MgSnO2 (P4mm), at 2 GPa
functional: rev-vdW-DF2
average volume per atom: 16.3 A^3/atom

gamma-silicon nitride (Fd-3m)
functional: PET-OMAD-S (machine-learned potential)
average volume per atom: 8.3 A^3/atom
experimental value: Si3N4 (P63/m): volume = 10.39 Å³/atom (200 K, diffraction)

cubic BaMoO3, biaxial ε∥ = -1%, (110) plane
functional: vdW-DF-C09
average volume per atom: 12.9 A^3/atom

HfMn6Sn6 (P6/mmm), spins alternating (10-11) planes
functional: DFT (PBEsol)
average volume per atom: 16.7 A^3/atom

ordered Cd0.5Mg0.5Te (P3m1), under 1.5 GPa
functional: DFT (PBEsol)
average volume per atom: 32.4 A^3/atom

ordered Zr0.5Ti0.5O2 (I41/amd), biaxial ε∥ = +1.5%, (100) plane
functional: MACE-MPA-0+D3(BJ) (machine-learned potential)
average volume per atom: 12.8 A^3/atom

In6AlPAs6 (Cm), +1% biaxial strain in the (010) plane
functional: r2SCAN meta-GGA
average volume per atom: 27.5 A^3/atom

ordered Ga2.5Al0.5N2P (Cm)
functional: DFT (PBE)
average volume per atom: 14.3 A^3/atom

GdCuGa2 (Cmmm)
functional: DFT (PBE)
average volume per atom: 19.1 A^3/atom

PtAl2 (platinum dialuminide) (I4/mmm), biaxial ε∥ = -2%, (001) plane
functional: PW91
average volume per atom: 15.0 A^3/atom
experimental value: unstrained PtAl2 (Fm-3m): volume = 17.20 Å³/atom (diffraction)

antifluorite rubidium selenide (Fm-3m)
functional: LAK
average volume per atom: 43.7 A^3/atom
experimental value: volume = 42.97 Å³/atom (diffraction)

ordered Cd0.5Zn0.5O (Cm), uniaxial strain ∥ [010]: +1%
functional: DFT (PBE)
average volume per atom: 14.4 A^3/atom

ordered W0.5Mo0.5SSe (P-6m2)
functional: PET-OMAD-S+D3(BJ) (machine-learned potential)
average volume per atom: 17.5 A^3/atom

ordered In0.75Ga0.25Te0.875S0.125 (Amm2), uniaxial strain ∥ [100]: +1%
functional: DFT (PBE)
average volume per atom: 31.9 A^3/atom

HgCd2S3 (P63mc)
functional: PBE+D3
average volume per atom: 24.9 A^3/atom

MnFePtNi (P4mm)
functional: PET-OMat-S (machine-learned potential)
average volume per atom: 13.1 A^3/atom